| Compound | Space group | Case | Method | Remark | Result | lab value |
|---|---|---|---|---|---|---|
| SnGe7Pb4 | No. 8 | - | DFT (PBEsol) | - | mean atomic volume 29.4 Å3/atom | - |
| Ba3GeO4 | No. 221 | - | r2SCAN meta-GGA | - | theoretical smallest valence-to-conduction band gap at the same k-point 1.617 eV | - |
| MoVS4 | No. 187 | - | DFT (PBE) | - | density of states N(E) averaged over approximately EF ± 0.2 eV 0.284 states/eV per atom; spin polarisation near the Fermi level -38.71 %; largest on-site spin moment 0.635 μ_B | - |
| Mo2S3Se | No. 164 | - | MACE-MPA-0+D3(BJ) (machine-learned potential) | - | mean atomic volume 18.4 Å3/atom | - |
| Pb2CGe | R3m | - | DFT (PBEsol) | - | density of states N(E) averaged over approximately EF ± 0.2 eV 0.405 states/eV per atom; ⟨vF⟩ 8.665 10⁵ m/s | - |
| Sb2Se2Te | - | sheet, +1.5% biaxial strain in its plane | DFT (PBEsol) | - | electron band mass 0.10 mₑ | - |
| PtNi3Si4 | Pm | on the lattice of PtNi3Ge4 | DFT (PBE) | - | theoretical band gap 0.00 eV | - |
| Na2Sr2CS | P-6 | +3% uniaxial strain along [0001] | DFT (PBEsol) | - | mean atomic volume 21.8 Å3/atom | - |
| Sr2ZrHfO6 | No. 25 | - | MACE-MPA-0 (machine-learned potential) | - | enthalpy of formation -3.44 eV per atom | - |
| PbSnO2 | No. 129 | (001)-plane biaxial strain: -0.8% | PET-OMAD-S+D3(BJ) (machine-learned potential) | - | lowest ω_opt(Γ) (< 0 if imaginary) 45.09 cm^-1 | - |
| Zn5Se4Te | No. 119 | - | DFT (PBEsol) | - | orientationally averaged effective hole mass (harmonic average) 0.218 mₑ | - |
| Fe3Al | Fm-3m | - | PW91 | - | magnetic moment per atom 1.46 μ_B/atom | saturation moment per atom 1.3 μB |
| SnSi4 | No. 160 | - | GFN1-xTB (tight binding) | - | mean atomic volume 23.7 Å3/atom | - |
| Sn6Ge5Si | No. 8 | - | DFT (PBE) | - | density of states N(E) averaged over approximately EF ± 0.4 eV 0.100 states/eV per atom | - |
| Li2VSe2 | No. 115 | FM ordering | DFT (PBEsol) | - | magnetic moment per atom 0.60 μ_B/atom | - |
| Te3MoO12 | Im-3m | - | DFT (PBEsol) | - | crystallographic density Dx 5.153 g/cm^3 | - |
| TiSnS4 | No. 119 | - | PBE0 | - | theoretical band gap 2.01 eV | - |
| rock-salt RbF | No. 225 | - | HSE06 hybrid DFT | - | theoretical band gap 7.34 eV | band gap 10.3 eV |
| TaSnPtS6 | No. 156 | - | DFT (PBEsol) | - | density of states N(E) averaged over approximately EF ± 0.2 eV 0.234 states/eV per atom | - |
| Pb3ZrHf2O9 | No. 164 | - | RPBE | doubtful: it includes the strain energy of another functional's geometry | enthalpy of formation -2.30 eV per atom | - |
| BiSbTe3 | - | freestanding sheet, strained +0.75% along both in-plane axes | DFT (PBEsol) | - | EA 4.51 eV | - |
| Li2VBiO6 | No. 146 | - | MACE-MPA-0 (machine-learned potential) | - | polycrystalline shear modulus in the Voigt-Reuss-Hill approximation 31.98 GPa; VRH-averaged elastic modulus E 83.60 GPa; C11 170.7 GPa; C12 79.14 GPa; C13 24.21 GPa; C33 99.45 GPa | - |
| SrCuOS | No. 6 | -3% [100] uniaxial strain | PBE+U | - | theoretical band gap 0.00 eV | - |
| GeSi5 | I-4m2 | - | DFT-LDA | - | lowest ω_opt(Γ) (< 0 if imaginary) 107.9 cm^-1 | - |